DFT results

BaCrO4 in I41/amd by HSE12 => calculated bandgap 4.49 eV [measured: BaCrO4 (Pnma): band gap = 2.63 eV (powder, UV-visible diffuse reflectance)]
Ga6AlAs5Sb2 in P1, Se-for-Sb substitution (next to 3 Al and 1 Ga), 1 in 6 by DFT (PBEsol) (remark: doubtful) => substitution energy -0.85 eV
CsCl-type FeSi, Sb-for-Fe substitution, 1 in 16 by DFT (LDA) => D(E) averaged from about 0.4 eV below to about 0.4 eV above EF 0.675 states/eV per atom, spin polarization near the Fermi level 8.94 %, total magnetization of the cell 1.444 μB, largest on-site spin moment 0.223 μB
SrPdIn in Pnma by DFT (PBEsol) => mean atomic volume 24.1 A^3/atom
Sc2IrAl in P4/mmm by r²SCAN+rVV10 (remark: doubtful: it includes the strain energy of another functional's geometry) => formation energy per atom -0.83 eV per atom
MnHgSe2 in R-3m, (11-20) surface, 5.0 Å film by DFT (PBEsol) => net spin moment 0.42 μ_B/atom
HfCoP in Pnma, neutral Hf-on-Co antisite, 24-atom cell by DFT (r2SCAN) => average outward displacement of the defect's nearest neighbors 0.074 Å, largest host-atom relaxation distance 0.195 Å
RbAgF3 in I4/mcm by optB88-vdW => D(E) averaged from about 0.4 eV below to about 0.4 eV above EF 0.274 states/eV per atom
Sr4Mg4Ga3Sn in Pm by DFT (LDA) => D(E) averaged from about 0.4 eV below to about 0.4 eV above EF 0.622 states/eV per atom
TlFeBr3 in Pnma, (001) surface, 7.5 Å film by optPBE-vdW => conduction band minimum below the vacuum level 4.51 eV
corundum-type Ti2O3, Sb-for-Ti substitution, 1 in 16 by MVS => D(E) averaged from about 0.4 eV below to about 0.4 eV above EF 0.497 states/eV per atom
In2Bi2Te5 in P-3m1, Sn-for-In substitution, 1 in 8 by r²SCAN+D3(BJ) => substitution energy 0.13 eV
GaAl3P3Bi in R3m by vdW-DF2 => formation energy per atom -0.49 eV per atom
MnGaSn, (001) film, about 12 Å thick, with Ge for the outermost Sn by hybrid DFT (HSE06) => calculated bandgap 0.00 eV
V3S4 in P63/m by PBEsol+DMFT => highest long-lived on-site d-electron moment in the paramagnetic (PM) phase 0.392 μB, largest instantaneous d-shell magnetic moment 1.866 μB, QP mass enhancement 1.449
ilmenite-type ZnTiO3, In-for-Zn substitution, 1 in 8 by rev-vdW-DF2 => total magnetization of the cell 0.998 μB, largest on-site spin moment 0.273 μB
Ba2PtAuAl4 in Amm2 by DFT (PBEsol) => D(E) averaged from about 0.2 eV below to about 0.2 eV above EF 0.546 states/eV per atom, GH 29.87 GPa, VRH-averaged elastic modulus E 76.23 GPa, Poisson's ratio (Hill) 0.276, polycrystalline longitudinal sound velocity 3.805 km/s, transverse elastic wave velocity in the polycrystal 2.115 km/s
Si6CGe5 in C2 by SevenNet-0 (machine-learned potential) => mean atomic volume 19.5 A^3/atom
IrIn2O6 (001) surface in P42/mnm, 9.8 Å film by DFT (r2SCAN) => electron work function 4.69 eV
SrMgS2O8 in R-3, neutral interstitial O, 48-atom cell, from the pure elements by r²SCAN+D4 => formation energy E_f 2.94 eV
ScAu5 in P-62m by DFT (PBEsol) => elastic stiffness c33 219.7 GPa, elastic stiffness c44 31.01 GPa, Poisson's ratio (Hill) 0.385, polycrystalline longitudinal sound velocity 3.528 km/s, transverse elastic wave velocity in the polycrystal 1.527 km/s, θD^el 198.4 K
HgZn4S3Te2 in Cm, neutral S vacancy defect (site 2 of 3), 30-atom cell by r²SCAN0 => calculated largest energy gap near the Fermi level 2.496 eV, calculated ε(lowest unoccupied) − ε(highest occupied) 2.496 eV
HgZn2S2Te in P3m1, Sb-for-Te substitution (next to 4 Zn), 1 in 8 by DFT (PBEsol) => substitution energy 1.16 eV
HfS2 in R-3m, sheet, 1 layer by r²SCAN+rVV10 => cleavage energy Ecl 0.27 J/m2
Ga6NSb2PAs2 in Pm by PET-OMAD-S (machine-learned potential) => formation energy per atom -0.12 eV per atom
FrK2NbO4 in I-42m by vdW-DF-cx => mean atomic volume 21.9 A^3/atom
ScHfSn (100) surface in P4/nmm, 12.5 Å film by rev-vdW-DF2 (remark: doubtful: it includes the strain energy of another functional's geometry) => γ_surf 1.69 J/m2
Pd2AuSn4 in R-3m, (10-11) surface, 7.5 Å film by optPBE-vdW => D(E) averaged from about 0.2 eV below to about 0.2 eV above EF 0.395 states/eV per atom
Tl2HfSe3 (010) surface in P21/m, 5.9 Å film by EV93 => IP 4.90 eV
Hf3Zr3Nb2N8 in C2/m, neutral Nb vacancy defect, 48-atom cell by hybrid DFT (HSE06) => D(E) averaged from about 0.4 eV below to about 0.4 eV above EF 0.225 states/eV per atom
M-type LuTaO4 by DFT (r2SCAN) => hole effective mass mh* harmonically averaged over directions 1.822 m0
Co3Pd2CuSe8 in R3m, Bi-for-Pd substitution (4-fold site), 1 in 4 by MACE-MPA-0 (machine-learned potential) => substitution energy 0.88 eV